With mBJ, we obtain for tetragonal beryllium sulfide (BeS) (P42/mnm) ((001) plane strained biaxially by +3%) a computed direct band gap of 5.254 eV.

With HSE06, we obtain for monoclinic IrSbP (P21/c) ((001) plane strained biaxially by +1.5%) a computed direct band gap of 1.401 eV.

Calculations on Al4P3Sb (I-42m) with M06-SX yield a computed direct band gap of 1.804 eV.

When unstrained CuGaSe2 (I-42d) is measured, the band gap is 1.7 eV (experimental value quoted from Samanta). Calculations on chalcopyrite copper gallium diselenide ((100) plane strained biaxially by +0.5%) with HISS yield a computed direct band gap of 1.950 eV, a strain energy Es of 0.313 meV/atom and a mean in-plane stress (negative in compression) of 0.458 GPa.

With AM05, we obtain for rhombohedral ordered Sc0.2Ga0.4Al0.4N (R3m) a computed direct band gap of 2.629 eV.

With HSE06, we obtain for monoclinic ordered Cs1.5Na0.5AuAs0.5P0.5 (Pm) a computed direct band gap of 0.875 eV.

With HSE06, we obtain for orthorhombic Ga2InAsSb2 (Imm2) (ε_[001] = +1.5%, uniaxial) a computed direct band gap of 0.235 eV.

Calculations on tetragonal BeZn3Te4 (I-42m) ((001) plane strained biaxially by +1%) with DSH yield a computed direct band gap of 3.011 eV.

With HSE06, we obtain for orthorhombic ordered Cd0.2Hg0.4Zn0.4Te (Imm2) a computed direct band gap of 0.912 eV.

With HISS+SOC, we obtain for SrLaNaSSe2 (Cmcm) (on the lattice of SrLaAgSSe2) a computed direct band gap of 3.111 eV.

Calculations on monoclinic Na2Li2SnO4 (C2/m) (ε_[100] = +3%, uniaxial) with CAM-B3LYP yield a computed direct band gap of 6.772 eV.

Calculations on Sr2ZrPbO6 (Pm) with vdW-DF3-opt2 yield a computed direct band gap of 1.895 eV.

Calculations on monoclinic ordered BeCdSe1.5Te0.5 (Pm) with evGW@r2SCAN yield a computed direct band gap of 2.001 eV.

With rVV10, we obtain for HfRuI6 (P-31m) (-0.75% biaxial strain in the (0001) plane) a computed direct band gap of 1.000 eV.

Calculations on orthorhombic Al3NPAs (Imm2) (pressure: 7.5 GPa) with LDA yield a computed direct band gap of 0.670 eV.

Calculations on tetragonal ordered Hg0.5Cd0.25Zn0.25Te (I-4) with DD-RSH-CAM yield a computed direct band gap of 0.887 eV.

As measured, unstrained GeO2 (rutile, P42/mnm) has a band gap of 4.6 eV. Calculations on rutile GeO2 (P42/mnm) (+2.25% shear strain between [001] and [110]) with rSCAN yield a computed direct band gap of 2.441 eV.

With HSE12s, we obtain for monoclinic MgCd2ZnSO3 (Pm) (ε_[010] = +0.8%, uniaxial) a computed direct band gap of 1.950 eV, a strain energy Es of 0.285 meV/atom and a uniaxial stress σ (positive in tension) of 0.731 GPa.

With r2SCANh, we obtain for tetragonal Al3PSb2 (I-4m2) ((110) plane strained biaxially by -0.5%) a computed direct band gap of 1.614 eV.

With PBEsol, we obtain for tetragonal aluminum monoxycarbide (Al2CO) (P-4m2) ((001) plane strained biaxially by -2%) a computed direct band gap of 0.953 eV.

Calculations on tetragonal BeZnSe2 (I-42d) (constrained to the BeCdSe2 lattice) with HSE06 yield a computed direct band gap of 2.888 eV.

Calculations on Ca2ThS4 (Cmmm) (-4.5% uniaxial strain along [001], other dimensions held) with HSE06 yield a computed direct band gap of 3.414 eV.

Calculations on triclinic Na2BeGeSe3S (P1) ((001) plane strained biaxially by +0.75%) with HSE06 yield a computed direct band gap of 3.223 eV.

Calculations on monoclinic ordered AuAlSe1.5Te0.5 (C2) with HSE06 yield a computed direct band gap of 1.916 eV.

With M08-SO, we obtain for rhombohedral Sc3Y2Al2N7 (R-3m) a computed direct band gap of 4.803 eV.

Calculations on tetragonal ordered Hf0.5Zr0.5O2 (P-4m2) (pressure: 5 GPa) with HSE06 yield a computed direct band gap of 5.842 eV.

When GeP (C2/m) is measured, the band gap is 0.9 eV. Calculations on rhombohedral germanium phosphide (GeP) (R-3m) with HSE06+D3(BJ) (remark: doubtful) yield a computed direct band gap of 1.561 eV.

With PBE0, we obtain for InGaP2O8 (C2) a computed direct band gap of 6.493 eV, a Hill shear modulus of 17.79 GPa, an E_Hill of 37.84 GPa, a polycrystalline Poisson's ratio ν (Hill average) of 0.063, a polycrystalline longitudinal elastic wave velocity vl of 3.409 km/s and a polycrystalline transverse sound velocity of 2.328 km/s.

Calculations on monoclinic ordered Ba0.5Sr0.25Ca0.25O (P2/m) with DD-r2SCANH yield a computed direct band gap of 4.856 eV.

Measurements on YCuOSe (P4/nmm) find an optical gap of 2.58 eV (tetragonal, powder, direct, diffuse reflection). Calculations on tetragonal YCuOSe (P4/nmm) with N12 yield a computed direct band gap of 1.426 eV.

With r2SCAN, we obtain for K2MgCdBi2 (P-4m2) a computed direct band gap of 0.331 eV.

Calculations on orthorhombic Li2H4O2BrI (Pmm2) (ε_[001] = -1%, uniaxial) with GW (G₀W₀@r2SCAN) yield a computed direct band gap of 6.580 eV.